With r2SCAN, we obtain for Ag4AuLi3P8Si4 (P2, No. 3) a shear modulus G of 37 GPa and a Young's modulus of 96 GPa.
With r2SCAN, we obtain for Ca4LaIr (I4/m) a principal plasma energy ratio ħω_p,mid/ħω_p,max of 0.85, a planar-surface αs of 39 %, a visible light transmittance of a film 10 nm thick of 45 %, a negative of the ratio of the real to the imaginary part of the permittivity at 633 nm of 0.52, a reflectance (633 nm) of 62 % and a difference in %R between polarizations (λ = 633 nm) of 22 points.
With HSE06, we obtain for HfTi2O6 (P21/c) a calculated lowest direct bandgap of 4.10 eV, a calculated SOC-corrected band gap of 4.09 eV, a D_calc of 5.99 g cm⁻³ and a ΔE vs. competing phases of 33 meV per atom.
Calculations on HgP4 (R-3m, No. 166) with HSE06+D3 yield an average volume per atom of 21.0 A^3/atom.
With r²SCAN+rVV10, we obtain for ZnSb2O4 (P42/mbc) a shear modulus G of 17 GPa and a Young's modulus of 46 GPa.
Calculations on Be4O7Se (F-43m, No. 216) with r2SCAN yield a ΔEf of -2.10 eV atom⁻¹.
Calculations on Bi3S6Si (Cmc2_1, No. 36) with r²SCAN+rVV10 yield a bandwidth of hyperbolic dispersion of 0.00 eV, a CIELAB chroma C*ab of 10, a perceptual lightness L* of 64, a CIELAB red–green component of -3, a b* of -10 and a minimum plasma frequency over polarization directions of 1.49 eV.
Calculations on FeNi2 (Cmmm, No. 65) with r2SCAN yield a D_calc of 8.77 g cm⁻³, a ΔE vs. competing phases of 12 meV per atom, a cohesive energy of 4.75 eV atom⁻¹ and a total density of states (TDOS) at EF of 0.77 per eV per atom. Experimentally, FeNi2 (awaruite, Pm-3m) has a density of 8.1 g/cm³ (natural mineral, specific gravity, minor Co, S and SiO2).
With BEEF-vdW, we obtain for BiLaNi (F-43m, No. 216) (compare: mixture) a BEEF-vdW formation energy of -0.669 eV atom⁻¹, a BEEF-vdW ensemble standard deviation of the formation energy of 0.137 eV atom⁻¹, an ensemble error estimate for the energy with respect to the mixture of competing phases of 65 meV per atom and a fraction of ensemble samples in which its formation from the competing phases is energetically favourable of 43 %.
With HSE06, we obtain for Be5SeTe4 (R3m, No. 160) a calculated band gap Eg of 2.55 eV.
With r²SCANh, we obtain for ZnBe2N2 (I4/mmm) a calculated band gap Eg of 2.90 eV.
Calculations on SrCuO3 (Pm-3m) with r2SCAN yield a ΔEf of -1.53 eV atom⁻¹.
With r²SCAN, intrinsic part, bands filled at 300 K, we obtain for Ca2Rh3Sb (R-3m) a r2SCAN spin Hall conductivity with spin polarization parallel to the spin current of 347 ħ/e S/cm and a r2SCAN SHC of 64 ħ/e S/cm.
With r2SCAN, we obtain for Sr2AgInAs2H2 (P-4m2) a D_calc of 5.59 g cm⁻³, a ΔE vs. competing phases of 37 meV per atom and a cohesive energy of 3.10 eV atom⁻¹.
Calculations on ErHSe (P-6m2, No. 187) with TASK (remark: 4f levels left out) yield a calculated Eg^dir − Eg (TASK) of 0.29 eV.
Calculations on 2H-S2Ta (P6_3/mmc, No. 194) with r²SCAN, for the best-conducting or the mean polarisation yield a lowest plasmon energy ħω_p (highest-conductivity or averaged polarization) of 1.16 eV.
With r2SCAN, we obtain for BrCl2MgNa (Pnma, No. 62) a D_calc of 2.87 g cm⁻³, a ΔE vs. competing phases of 40 meV per atom and a cohesive energy of 3.32 eV atom⁻¹.
Calculations on KSb2Se4 (P-1, No. 2) with r²SCAN's bands fitted to HSE06's (with spin-orbit coupling) yield a HSE06 band gap of the underlying bands, including spin–orbit coupling of 1.59 eV.
Calculations on As4CdZn (Pc, No. 7) with r2SCAN yield a D_calc of 5.22 g cm⁻³, a ΔE vs. competing phases of 19 meV per atom and a cohesive energy of 2.50 eV atom⁻¹.
With HSE06+D3, we obtain for IZn (P6_3/mmc, No. 194) a magnetic moment per atom of 0.00 μB per atom.
With r2SCAN, we obtain for In2AsSe (P4/mmm) a r2SCAN electron-phonon resistivity at 300 K in the lowest-resistivity direction, including any SOC correction of 13.27 μΩ cm.
Calculations on B2AsP (P-4m2) (start: r²SCAN) with G0W0 from r²SCAN yield a minimum direct gap from r²SCAN-based G₀W₀ of 2.18 eV and a ΔEg (direct minus fundamental, G0W0 from r²SCAN) of 0.18 eV.
Calculations on O8Sn2Ti3 (R-3m, No. 166) with r2SCAN yield a magnetic moment per atom of 0.00 μB per atom.
With r2SCAN, we obtain for Mn3S2Sn2 (R-3m, No. 166) (remark: the magnetic order is undecided) a magnetic moment per atom of 1.45 μB per atom.
With HSE06, we obtain for CdO2Zn (Pmn2_1, No. 31) a calculated lowest direct bandgap of 1.61 eV.
With Meep, on r²SCAN+rVV10 with the gap of HSE06, we obtain for Ga7InLi8Te16 (P2, No. 3) a wire-grid extinction ratio (ER) at λ = 248 nm of 62.0 dB and a WGP transmittance at 248 nm of 41 %.
With r²SCAN+rVV10, we obtain for Cs2GePb (I4_1cd, No. 110) a ΔEf of -0.33 eV atom⁻¹.
With r2SCAN, we obtain for Mg2TaON2 (P63/mmc) a magnetic moment per atom of 0.00 μB per atom.
Calculations on C4H4BBr (P21212) with the Bethe-Salpeter equation (on r²SCAN's bands) yield a BSE binding energy of the lowest singlet exciton of 2.075 eV, a splitting between the lowest singlet and the lowest bright exciton of 1089 meV, an energy of the first non-dark singlet exciton relative to the lowest singlet of 0.000 meV, a first bright exciton's total oscillator strength of 0.28 per nm³, a polarization-maximized oscillator strength of the lowest bright excitonic transition of 0.9 per nm³ and a ΔEST of 1096.5 meV.
Calculations on Bi4Si3O12 (I-43d) with r²SCAN+rVV10 yield an average volume per atom of 14.1 A^3/atom. Experimentally, it has a volume of 14.28 Å³/atom (diffraction).
With r2SCAN, we obtain for Cu2O2SSc2Se (P4mm, No. 99) an average volume per atom of 14.1 A^3/atom.
Calculations on Fe3Zn (Fm-3m, No. 225) with r2SCAN yield a calculated band gap Eg of 0.00 eV.